Zr2ZnN (space group Cmcm), (100) surface, 4.9 Å film by DFT (r2SCAN) → surface energy 2.12 J/m^2
Ba-Cu-Sn compound BaCuSn3 (space group I4mm, no. 107), (100) slab, 9.8 Å slab by DFT-PBEsol → electron work function 3.66 eV
Pd5HgP (palladium mercury phosphide) (space group P4/mmm, no. 123) by optB88-vdW → D(E) averaged from about 0.4 eV below to about 0.4 eV above E_F 0.419 states/eV per atom
KCuS (potassium copper sulfide) (space group Pnma, no. 62), Ni_Cu, substituted fraction x = 1/8 by MACE-MPA-0 (machine-learned potential) → substitution energy 0.52 eV
ZrTiO4 (zirconium titanium oxide) (space group I41md, no. 109), (110) slab, 7.1 Å slab by hybrid DFT (HSE06) → calculated electronic band gap 4.32 eV; vs expt.: bulk ZrTiO4 (alloy, Pbcn): band gap 3.65 eV (diffuse reflectance at room temperature)
BaAg2InSe4 (barium silver indium selenide) (space group I-42m, no. 121) by r2SCAN-L (remark: doubtful: it includes the strain energy of another functional's geometry) → formation enthalpy -0.86 eV per atom
corundum-type Ti2O3 by OFR2 → D(E) averaged from about 0.4 eV below to about 0.4 eV above E_F 0.551 states/eV per atom
high-pressure hexagonal Li2CO3, O_i (q = 0), 36-atom host supercell by DFT (LDA) → calculated max. energy gap near E_F 3.837 eV, calculated gap between the highest occupied and lowest unoccupied levels 3.837 eV; vs expt.: undoped Li2CO3 (C2/c): optical gap 7.5 eV (roughly, between 7.1 and 7.6 eV by the onset's assumed shape, at 295 K, by reflection electron energy loss spectroscopy)
In5GaP6 (indium gallium phosphide) (space group P2, no. 3), C_P (next to 1 Ga and 3 In), substituted fraction x = 1/12 by hybrid DFT (HSE06) → calculated max. energy gap near E_F 1.351 eV, calculated gap between the highest occupied and lowest unoccupied levels 0.000 eV
Ti-Co-Cu compound Ti3Co2Cu (space group P-3m1, no. 164) by SevenNet-l3i5 (machine-learned potential) → second-order elastic constant C44 24.20 GPa, ν_H 0.416, polycrystalline longitudinal sound velocity 5.065 km s⁻¹, S-wave velocity of the polycrystalline material 1.923 km s⁻¹, Debye temperature Θ_D from the average sound velocity 273.8 K
Fe-Ni-Al compound Fe4NiAl5 (space group P4/mmm, no. 123), (110) slab, 4.0 Å slab by BEEF-vdW (remark: doubtful: it includes the strain energy of another functional's geometry) → surface energy 1.80 J/m^2
Mg2Zn3S4O (space group C2) by DFT-PBEsol → directionally averaged hole effective mass (harmonic mean) 0.518 m0, G_H 28.21 GPa, Hill-averaged Young's modulus 75.55 GPa, maximum zone-centre vibrational frequency of the computational cell 504.4 cm-1, enthalpy of mixing ΔH_mix from the C2 end members Mg2Zn3O5 and Mg2Zn3S5 14.02 meV/atom, ν_H 0.339
TaPt2Si3 (tantalum platinum silicide), (010)-cut slab, thickness ≈ 9 Å, indices referred to the ordered cell, V substituted for the outermost Ta by DFT (r2SCAN) → D(E) averaged from about 0.2 eV below to about 0.2 eV above E_F 0.473 states/eV per atom
HfGeO4 (space group P4/nbm, no. 125) by DFT-PBEsol → atomic volume 10.1 Å3/atom; vs expt.: HfGeO4 (I41/a): volume 10.34 Å³/atom (diffraction)
Co-Pd-Ni compound Co2Pd2Ni3 (space group Imm2, no. 44) by DFT (r2SCAN) → calculated electronic band gap 0.00 eV
VO2 (vanadium oxide) (space group P-1, no. 2), (100) slab, 13.8 Å slab by DFT (r2SCAN) → surface energy 1.09 J/m^2
Mg-Ag-Bi compound MgAgBi (space group P4/nmm, no. 129), (001) slab, 6.9 Å slab by DFT (r2SCAN) → D(E) averaged from about 0.2 eV below to about 0.2 eV above E_F 0.216 states/eV per atom
HgCrF6 (mercury chromium fluoride) (space group R-3, no. 148) by DFT (r2SCAN) (remark: doubtful) → calculated max. energy gap near E_F 1.241 eV, calculated gap between the highest occupied and lowest unoccupied levels 0.614 eV
BeCdSe2 (space group Pmc21) by hybrid DFT (HSE06) → calculated electronic band gap 2.50 eV
TaMo3Ge4Si4 (space group Pm, no. 6), V_Si (q = 0) (next to 3 Ge, 3 Mo, 2 Si and 2 Ta), 24-atom host supercell by HISS → D(E) averaged from about 0.4 eV below to about 0.4 eV above E_F 0.286 states/eV per atom
Sc6Sn2Si (scandium tin silicide) (space group P31m, no. 157), Ti_Sc (12-fold site), substituted fraction x = 1/18 by hybrid DFT (HSE06) → D(E) averaged from about 0.4 eV below to about 0.4 eV above E_F 0.660 states/eV per atom, spin polarisation near the Fermi level -5.90 %, total spin moment per cell 3.999 Bohr magnetons, maximum local spin moment 1.425 Bohr magnetons
VWGeSi3 (space group P4mm, no. 99), (110) slab, 4.5 Å slab by DFT (r2SCAN) → D(E) averaged from about 0.2 eV below to about 0.2 eV above E_F 0.623 states/eV per atom
In5Ga2As7 (space group R3m), neutral In vacancy (site 2 of 5), 42-atom cell by r2SCAN0 → calculated gap between the highest occupied and lowest unoccupied levels 0.000 eV, maximum local spin moment 0.125 Bohr magnetons
MgZn5SSe5 (space group Cm, no. 8), V_Zn (q = 0) (site 1 of 5), 36-atom host supercell by hybrid DFT (HSE06) → calculated max. energy gap near E_F 2.157 eV, calculated gap between the highest occupied and lowest unoccupied levels 0.000 eV, maximum local spin moment 0.280 Bohr magnetons